First-principles data

Crystal	Space group	System	Theory	Remark	Result	observed
CrAs2	C2/m	-	RPA@r²SCAN	-	formation energy -0.18 eV/atom	-
Pd6Cu2B	Fm-3m	under biaxial strain of +1% in the (001) plane	DFT (PBEsol)	-	calculated electronic band gap 0.00 eV	-
Ti2Sb2TeSe	Imm2	-	PET-OMat-S (machine-learned potential)	-	compression modulus 69 GPa	-
alpha-Zn3P2	P4_2/nmc	under 20 GPa	SevenNet-0 (machine-learned potential)	-	cell volume per atom 15.5 Å³ per atom	Zn3P2 (P42/nmc) at ambient pressure: volume = 18.59 Å³/atom (diffraction)
palmierite-type Ba3Nb2O8	-	-	SevenNet-l3i5 (machine-learned potential)	-	cell volume per atom 18.2 Å³ per atom	volume = 17.29 Å³/atom (diffraction)
ScPt2Cu	P4/mmm	-	WC	-	density of states within about 0.2 eV of the Fermi energy 0.167 states/eV per atom; mean Fermi speed 5.346 10⁵ m/s	-
Hf2NbMo3	R-3m	+1% biaxial strain in the (0001) plane	HSE06 hybrid DFT	-	cell volume per atom 18.4 Å³ per atom	-
SrAg4Sn	F-43m	-	DFT (PBEsol)	-	formation energy -0.26 eV/atom	-
C5Cl2BrI2N	P2_1/c	-	rVV10	-	cell volume per atom 21.6 Å³ per atom	-
U3O8	Cmmm	initial space group Cmmm	BEEF-vdW	doubtful	density of states within about 0.4 eV of the Fermi energy 0.490 states/eV per atom; spin polarisation in the vicinity of the Fermi level 92.06 %	-
C18H4Cl4As4S4	P-1	uniaxial strain ε = -1.5% along [001]	rVV10	-	E(ε) − E(0) 0.314 meV per atom; uniaxial stress (tension positive) -0.383 GPa	-
C4H7I2NTe2	Cc	+3.6% [001] uniaxial strain, lateral dimensions fixed	HSE06 hybrid DFT	doubtful: the result may have an error that comes from the set-up or the analysis	first-shell I bond distance (max.) 3.687 Å	-
FeN3O3Br	P6_3mc	-	r²SCAN+D3(BJ)	doubtful	m_e* 6.61 m0	-
PdTe2	P-3m1	-	r2SCAN meta-GGA	-	lattice constant a 4.066 Å; cell length c 5.261 Å; volumetric mass density 7.972 g/cm³; average nearest-neighbour interatomic distance 2.719 Å; minimum first-shell distance around Pd 2.719 Å; first-shell Pd bond distance (max.) 2.719 Å	a = 4.04, c = 5.11 Å (hexagonal), density = 8.3 g/cm³ (Cd(OH)2 (C6) type, single crystal, X-ray density)
CsNa2SbSe4	I-42m	-	MACE-MPA-0 (machine-learned potential)	-	stiffness matrix element C44 7.96 GPa; polycrystalline Poisson's ratio ν (Hill average) 0.284; polycrystalline longitudinal elastic wave velocity v_l 2.736 km s⁻¹; S-wave velocity of the polycrystalline material 1.503 km s⁻¹; Θ_D (elastic) 151.8 K	-
TiAu2	I4/mmm	-	DFT (PBEsol)	-	lattice constant a 3.423 Å; cell length c 8.499 Å; volumetric mass density 14.74 g/cm³; average nearest-neighbour interatomic distance 2.796 Å; minimum first-shell distance around Ti 2.796 Å; first-shell Ti bond distance (max.) 2.850 Å	a = 3.43, c = 8.538 Å (diffraction)
InAl4As4Sb	I-4m2	under biaxial strain of +0.8% in the (001) plane	GFN1-xTB (tight binding)	-	cell volume per atom 23.2 Å³ per atom	-
MoPd2Cu	I4/mmm	-	MACE-MPA-0 (machine-learned potential)	-	formation energy 0.02 eV/atom	-
Si4H8N2S2	C2/c	-	rVV10	without LO-TO splitting	ω_max(Γ) 2201 1/cm	-
CoRu5Sn6	C2/m	under biaxial strain of -2.4% in the (001) plane	HSE06 hybrid DFT	-	density of states within about 0.4 eV of the Fermi energy 0.358 states/eV per atom; spin polarisation in the vicinity of the Fermi level -30.26 %; largest local spin magnetic moment μ_spin 2.011 Bohr magnetons	-
Al5GaN5As	P1	under biaxial strain of -2.4% in the (001) plane	r²SCAN+D3(BJ)-ATM	-	m_h* (harmonic average over directions) 0.789 m0; E(ε) − E(0) 13.73 meV per atom; mean in-plane normal stress in the tension-positive convention -7.757 GPa	-
C8H12N4	P-1	uniaxial strain ε = +2.4% along [001]	SCAN0	-	calculated electronic band gap 5.88 eV	-
NaGaS2	I-42d	-	DFT (PBEsol)	-	calculated direct gap E_g,dir 2.611 eV	-
MgPdO3	P6_3/mmc	-	DFT (PBEsol)	-	formation energy -1.11 eV/atom	-
R-Nb2O5	C2/m	-	r2SCAN meta-GGA	-	m_e* 0.67 m0	Nb2O5 (phase not stated): electron mass = 3 m_e (density-of-states)
Sr2Zn4Ga3Sn	P-4m2	-	DFT (PBEsol)	-	density of states within about 0.2 eV of the Fermi energy 0.346 states/eV per atom	-
Cu2O	Fd-3m	-	WC	-	cell volume per atom 24.2 Å³ per atom	Cu2O (Pn-3m): volume = 12.97 Å³/atom (diffraction)
MgSnH6	R-3	-	SevenNet-0 (machine-learned potential)	without LO-TO splitting	ω_max(Γ) 1536 1/cm	-
InScTl2Se4	P2/m	-	r2SCAN meta-GGA	-	compression modulus 46 GPa	-
KSnBi	P6_3mc	-	DFT (PBEsol)	doubtful	mean electronic dielectric constant ε_∞ 16.74; polarization-averaged long-wavelength refractive index 4.091	-
SrHfGe2O6	F-43m	on the lattice of SrHfPb2O6	HSE06 hybrid DFT	-	average nearest-neighbour interatomic distance 2.207 Å; average distance from the Ge site to its first coordination shell 2.632 Å	-
MgGe2I6	C2/m	-	r²SCAN+rVV10	-	m_e* 0.48 m0	-